Calculated properties

At the r2SCAN shifted to the HSE06 gap level, CaZnOS [#62] shows a long-wavelength limit of the optical refractive index n∞ of 2.05, a high-frequency dielectric constant ε∞ of 4.21, a refractive index at a wavelength of 589 nm of 2.11, an optical birefringence (λ → ∞) of 0.108, an optical birefringence at 589 nm of 0.123 and a νd of 24.
According to r2SCAN+rVV10 shifted to the HSE06 gap, the lithium thallium rhenium chloride Li2TlReCl8 [#2] has a long-wavelength limit of the optical refractive index n∞ of 2.32, a high-frequency dielectric constant ε∞ of 5.37, an optical birefringence (λ → ∞) of 0.838, an optical birefringence at 589 nm of 0.144, a threshold energy for direct absorption of 1 per micrometer of 1.41 eV and a computed onset–gap separation (E_onset − E_gap) of 0.64 eV.
At the r2SCAN shifted to the HSE06 gap level, ZnPtTeO6 [#102] shows a long-wavelength limit of the optical refractive index n∞ of 2.36, a high-frequency dielectric constant ε∞ of 5.58, a refractive index at a wavelength of 589 nm of 2.49, an optical birefringence (λ → ∞) of 0.211, an optical birefringence at 589 nm of 0.235 and a threshold energy for direct absorption of 1 per micrometer of 3.03 eV.
According to r2SCAN shifted to the HSE06 gap, SrTeF6 [#12] has a long-wavelength limit of the optical refractive index n∞ of 1.66, a high-frequency dielectric constant ε∞ of 2.75, a refractive index at a wavelength of 589 nm of 1.69, an optical birefringence (λ → ∞) of 0.051, an optical birefringence at 589 nm of 0.046 and a νd of 28.
At the r2SCAN+rVV10 shifted to the HSE06 gap level, the cesium thallium arsenide Cs2TlAs [#38] shows a long-wavelength limit of the optical refractive index n∞ of 3.00, a high-frequency dielectric constant ε∞ of 9.01, a refractive index at a wavelength of 589 nm of 2.93, an optical birefringence (λ → ∞) of 0.929, an optical birefringence at 589 nm of 0.887 and a threshold energy for direct absorption of 1 per micrometer of 0.70 eV.
According to r2SCAN+rVV10 shifted to the HSE06 gap, C16H24N6O22 [#2] has a long-wavelength limit of the optical refractive index n∞ of 1.69, a high-frequency dielectric constant ε∞ of 2.87, a refractive index at a wavelength of 589 nm of 1.73, an optical birefringence (λ → ∞) of 0.263, an optical birefringence at 589 nm of 0.293 and a νd of 27.
At the r2SCAN shifted to the HSE06 gap + spin-orbit coupling level, Li3CuAt4 [#121] shows a long-wavelength limit of the optical refractive index n∞ of 2.02, a high-frequency dielectric constant ε∞ of 4.07, a refractive index at a wavelength of 589 nm of 2.12, an optical birefringence (λ → ∞) of 0.000, an optical birefringence at 589 nm of 0.001 and a threshold energy for direct absorption of 1 per micrometer of 2.72 eV.
At the r2SCAN+rVV10 shifted to the HSE06 gap level, the francium sodium promethium chloride Fr2NaPmCl6 [#225] (remark: 4f levels left out) shows a long-wavelength limit of the optical refractive index n∞ of 1.70, a high-frequency dielectric constant ε∞ of 2.89, a refractive index at a wavelength of 589 nm of 1.72, a νd of 44, a threshold energy for direct absorption of 1 per micrometer of 6.49 eV and a computed onset–gap separation (E_onset − E_gap) of 0.12 eV.
At the r2SCAN+rVV10 shifted to the HSE06 gap level, the potassium chloride KCl2 [#12] shows a long-wavelength limit of the optical refractive index n∞ of 1.79, a high-frequency dielectric constant ε∞ of 3.21, a refractive index at a wavelength of 589 nm of 1.90, an optical birefringence (λ → ∞) of 0.736, an optical birefringence at 589 nm of 0.955 and a threshold energy for direct absorption of 1 per micrometer of 3.72 eV.
At the r2SCAN shifted to the HSE06 gap level, the sodium chromium americium oxide NaCr2AmO8 [#119] shows a long-wavelength limit of the optical refractive index n∞ of 2.16, a high-frequency dielectric constant ε∞ of 4.67, a refractive index at a wavelength of 589 nm of 2.32, an optical birefringence (λ → ∞) of 0.124, an optical birefringence at 589 nm of 0.139 and a threshold energy for direct absorption of 1 per micrometer of 2.28 eV.
At the r2SCAN shifted to the HSE06 gap level, CaPaAsO2 [#107] shows a long-wavelength limit of the optical refractive index n∞ of 3.57, a high-frequency dielectric constant ε∞ of 12.7, a refractive index at a wavelength of 589 nm of 3.79, an optical birefringence (λ → ∞) of 1.030, an optical birefringence at 589 nm of 0.063 and a threshold energy for direct absorption of 1 per micrometer of 0.87 eV.
According to r2SCAN+U shifted to the HSE06 gap, the sodium chromium vanadium chloride NaCrVCl6 [#163] has a long-wavelength limit of the optical refractive index n∞ of 1.90, a high-frequency dielectric constant ε∞ of 3.61, a refractive index at a wavelength of 589 nm of 2.56, an optical birefringence (λ → ∞) of 0.123, an optical birefringence at 589 nm of 1.159 and a threshold energy for direct absorption of 1 per micrometer of 1.98 eV.
According to r2SCAN shifted to the HSE06 gap, the cesium tin fluoride CsSnF5 [#123] has a long-wavelength limit of the optical refractive index n∞ of 1.41, a high-frequency dielectric constant ε∞ of 1.98, a refractive index at a wavelength of 589 nm of 1.42, an optical birefringence (λ → ∞) of 0.007, an optical birefringence at 589 nm of 0.007 and a νd of 82.
At the r2SCAN shifted to the HSE06 gap level, TlC4O2F2 [#2] shows a long-wavelength limit of the optical refractive index n∞ of 1.86, a high-frequency dielectric constant ε∞ of 3.46, a refractive index at a wavelength of 589 nm of 1.92, an optical birefringence (λ → ∞) of 0.265, an optical birefringence at 589 nm of 0.303 and a νd of 21.
According to r2SCAN shifted to the HSE06 gap + spin-orbit coupling, Cs2UO2Cl4 [#12] has a long-wavelength limit of the optical refractive index n∞ of 1.72, a high-frequency dielectric constant ε∞ of 2.95, a refractive index at a wavelength of 589 nm of 1.75, an optical birefringence (λ → ∞) of 0.022, an optical birefringence at 589 nm of 0.038 and a νd of 34. Measurements on it find a refractive index of 1.674 (at 589 nm, middle principal value).
According to r2SCAN+U shifted to the HSE06 gap, SrCaMnTiO6 [#28] has a long-wavelength limit of the optical refractive index n∞ of 2.39, a high-frequency dielectric constant ε∞ of 5.72, a refractive index at a wavelength of 589 nm of 2.61, an optical birefringence (λ → ∞) of 0.069, an optical birefringence at 589 nm of 0.168 and a threshold energy for direct absorption of 1 per micrometer of 2.41 eV.
At the r2SCAN shifted to the HSE06 gap level, ordered Ga0.5Al0.5N [#156] shows a long-wavelength limit of the optical refractive index n∞ of 2.10, a high-frequency dielectric constant ε∞ of 4.42, a refractive index at a wavelength of 589 nm of 2.15, an optical birefringence (λ → ∞) of 0.035, an optical birefringence at 589 nm of 0.038 and a νd of 35. In experiments on Ga0.5Al0.5N (alloy, P63mc), the electronic permittivity is 4.4 (film, in the basal plane, infrared ellipsometry).
According to r2SCAN+rVV10 shifted to the HSE06 gap, C26H28N6O4S2 [P-1] has a long-wavelength limit of the optical refractive index n∞ of 1.81, a high-frequency dielectric constant ε∞ of 3.27, a refractive index at a wavelength of 589 nm of 1.87, an optical birefringence (λ → ∞) of 0.327, an optical birefringence at 589 nm of 0.377 and a νd of 18.
At the r2SCAN+rVV10 shifted to the HSE06 gap level, the strontium calcium selenide Sr2CaSe3 [#164] shows a long-wavelength limit of the optical refractive index n∞ of 2.19, a high-frequency dielectric constant ε∞ of 4.81, a refractive index at a wavelength of 589 nm of 2.30, an optical birefringence (λ → ∞) of 0.002, an optical birefringence at 589 nm of 0.002 and a νd of 15.
At the r2SCAN+rVV10 shifted to the HSE06 gap level, Cs3AtO4 [#44] shows a long-wavelength limit of the optical refractive index n∞ of 1.86, a high-frequency dielectric constant ε∞ of 3.45, a refractive index at a wavelength of 589 nm of 1.91, an optical birefringence (λ → ∞) of 0.147, an optical birefringence at 589 nm of 0.174 and a νd of 20.
At the r2SCAN shifted to the HSE06 gap level, LaNb7O12 [P21/c] shows a long-wavelength limit of the optical refractive index n∞ of 3.13, a high-frequency dielectric constant ε∞ of 9.77, a refractive index at a wavelength of 589 nm of 3.50, an optical birefringence (λ → ∞) of 0.251, an optical birefringence at 589 nm of 0.473 and a threshold energy for direct absorption of 1 per micrometer of 1.46 eV.
At the r2SCAN shifted to the HSE06 gap level, the strontium lead tin oxide Sr2PbSnO6 [#14] shows a long-wavelength limit of the optical refractive index n∞ of 2.12, a high-frequency dielectric constant ε∞ of 4.51, a refractive index at a wavelength of 589 nm of 2.26, an optical birefringence (λ → ∞) of 0.011, an optical birefringence at 589 nm of 0.009 and a threshold energy for direct absorption of 1 per micrometer of 2.65 eV.
According to r2SCAN+rVV10 shifted to the HSE06 gap, Ba4Si2Te5Se3 [#1] has a long-wavelength limit of the optical refractive index n∞ of 2.49, a high-frequency dielectric constant ε∞ of 6.21, a refractive index at a wavelength of 589 nm of 2.71, an optical birefringence (λ → ∞) of 0.120, an optical birefringence at 589 nm of 0.166 and a threshold energy for direct absorption of 1 per micrometer of 2.58 eV.
At the r2SCAN shifted to the HSE06 gap level, CrP2O8 [#15] shows a long-wavelength limit of the optical refractive index n∞ of 2.09, a high-frequency dielectric constant ε∞ of 4.36, a refractive index at a wavelength of 589 nm of 2.49, an optical birefringence (λ → ∞) of 0.537, an optical birefringence at 589 nm of 1.302 and a threshold energy for direct absorption of 1 per micrometer of 2.01 eV.